BiSbSeTe2 in C2/m, -1.5% biaxial strain in the (100) plane; HSE06 hybrid DFT; theoretical smallest direct gap 0.302 eV
Ge3Si3N8 in Pm, +2.25% biaxial strain in the (001) plane, other dimensions held; HSE06@PBE; theoretical smallest direct gap 4.420 eV
tetragonal CdSnO₂ in I4mm, in the unit cell of MgSnO₂; DFT-LDA; theoretical smallest direct gap 0.876 eV
cubic PbHfO3 in Pm-3m; DFT-LDA; theoretical smallest direct gap 2.356 eV; vs experiment: PbHfO3 (perovskite, Pbam): band gap = 3.4 eV (optical measurement)
PtZrSSe₃, sheet, strained -0.75% along both in-plane axes; DFT (PBEsol); theoretical smallest direct gap 0.945 eV
MgZnGa4O8 in F-43m; PBE0@PBE; theoretical smallest direct gap 5.465 eV; vs experiment: Zn0.5Mg0.5Ga2O4 (alloy, spinel, Fd-3m): optical gap = 4.75 eV (single crystal, optical absorption)
Hf2ZrSi3O12 in P1; HSE03; theoretical smallest direct gap 6.151 eV
Ba2CuO2Cl in R-3m, +2% biaxial strain in the (0001) plane, other dimensions held; LAK; theoretical smallest direct gap 2.662 eV